Relaxed structures from a DFT study of γ-InSe (R3m) with Br on 3.12% of the Se sites (5.3×10²⁰ cm⁻³); bulk layered crystal, periodic array of neutral dopants, site beside 3 In (in its layer's upper half, along z), at the undoped r2SCAN+rVV10 lattice

They can include metastable forms, forms that only their symmetry keeps from distorting, and reference structures, such as a clean host or a free molecule. Many lattices were held, and may come from another functional.

A doped cell (1 Br, 32 In and 31 Se atoms, net moment 1 μB), relaxed in r2SCAN+rVV10 on the undoped crystal's lattice:
64
Lattice="-8.0384 4.641 8.4174 -8.0384 -4.641 -8.4174 0 -9.2819 8.4174" pbc="T T T"
In -8.024 -4.633 -5.655
Se -8.026 -11.605 -1.289
Se -10.034 -8.129 -1.338
Se -6.051 -8.118 -1.284
Se -12.057 -4.625 -1.338
Se -4.03 -4.64 -1.281
Se -10.056 -1.182 -1.284
Se -6.034 -1.17 -1.281
Se -2.007 -1.159 -1.292
Se -14.063 -1.149 -1.289
Se -8.055 -4.651 -1.243
In -6.028 -10.43 -0.012
In -8.082 -6.972 0.025
In -4.048 -6.964 -0.021
In -10.079 -3.513 0.025
In -6.04 -3.487 -0.002
In -12.047 -0.005 -0.012
In -8.055 -0.023 -0.021
In -11.302 -6.525 2.45
In -10.03 -10.413 2.748
In -14.033 -3.48 2.748
In -6.022 -10.435 2.776
In -8.011 -6.977 2.812
In -4.014 -6.965 2.767
In -6.021 -3.476 2.781
In -2.003 -3.471 2.765
In -10.048 -3.45 2.812
In -12.048 0.002 2.776
In -8.039 0.006 2.767
In -4.007 0.001 2.765
Se -8.037 -11.601 4.032
Se -4.001 -4.641 4.036
Se -14.065 -1.16 4.032
Se -1.999 -1.154 4.036
Se -6.02 -1.145 4.036
Se -10.018 -8.163 4.106
Se -5.976 -8.134 4.079
Se -12.079 -4.594 4.106
Se -8.023 -4.632 4.054
Se -10.032 -1.108 4.079
Se -6.106 -3.525 6.975
Se -12.073 -6.97 7.127
Se -8.064 -6.993 7.106
Se -4.002 -6.973 7.113
Se -10.088 -3.487 7.106
Se -8.04 0.021 7.113
In -6.042 -5.798 8.292
In -4.103 -2.369 8.28
In -8.043 -2.334 8.292
In -4.022 -9.289 8.394
In -10.06 -5.808 8.374
In -2 -5.78 8.376
In -10.056 1.162 8.394
In -6.006 1.158 8.376
In -6.008 -5.906 11.075
In -8.118 -2.25 11.075
In -10.048 -5.801 11.161
Br -5.971 -3.447 12.254
Se -8.013 -6.926 12.432
Se -4.017 -6.937 12.432
Se -10.004 -3.476 12.432
Se -8.016 -0.01 12.432
Se -12.043 -6.953 12.455
In -8.035 -4.639 16.815

A doped cell (1 Br, 32 In and 31 Se atoms), relaxed in r2SCAN+rVV10 on the undoped crystal's lattice:
64
Lattice="-8.0384 4.641 8.4174 -8.0384 -4.641 -8.4174 0 -9.2819 8.4174" pbc="T T T"
In -8.038 -4.637 -5.641
Se -8.025 -11.609 -1.294
Se -10.022 -8.132 -1.315
Se -6.03 -8.124 -1.287
Se -12.053 -4.61 -1.316
Se -8.038 -4.641 -1.289
Se -4.019 -4.64 -1.286
Se -10.047 -1.159 -1.289
Se -6.027 -1.159 -1.287
Se -2.009 -1.159 -1.288
Se -14.066 -1.143 -1.292
In -8.033 -6.956 -0.015
In -10.04 -3.477 -0.015
In -6.03 -3.48 -0.019
In -11.885 -6.857 2.671
In -10.046 -10.444 2.756
In -6.035 -10.448 2.779
In -8.035 -6.959 2.779
In -4.044 -6.96 2.779
In -14.076 -3.473 2.755
In -10.048 -3.47 2.779
In -6.036 -3.479 2.772
In -2.029 -3.465 2.779
In -12.067 0.004 2.775
In -8.049 -0.008 2.777
In -4.021 -0.008 2.776
Se -8.051 -11.598 4.049
Se -8.044 -4.639 4.049
Se -4.028 -4.64 4.05
Se -14.071 -1.167 4.046
Se -6.034 -1.159 4.048
Se -10.062 -8.128 4.053
Se -6.038 -8.128 4.057
Se -12.075 -4.641 4.051
Se -10.058 -1.155 4.054
Se -2.012 -1.152 4.055
Se -12.07 -6.967 7.123
Se -8.059 -6.975 7.098
Se -3.997 -6.974 7.099
Se -10.077 -3.49 7.097
Se -6.027 -3.476 7.09
Se -8.044 0.033 7.095
In -6.028 -5.816 8.302
In -8.056 -2.307 8.294
In -4.001 -2.307 8.305
In -12.054 -9.28 8.404
In -8.035 -9.284 8.4
In -4.019 -9.282 8.4
In -14.066 -5.8 8.407
In -10.056 -5.804 8.38
In -1.999 -5.807 8.38
In -12.062 -2.316 8.403
In -10.053 1.162 8.402
In -6.03 1.172 8.379
In -6.036 -6.007 11.085
In -8.244 -2.204 11.075
In -10.064 -5.803 11.172
Br -6.047 -3.473 12.332
Se -12.057 -6.958 12.466
Se -8.049 -6.949 12.466
Se -4.022 -6.948 12.467
Se -10.053 -3.487 12.467
Se -8.04 0.004 12.467
In -8.04 -4.64 16.823
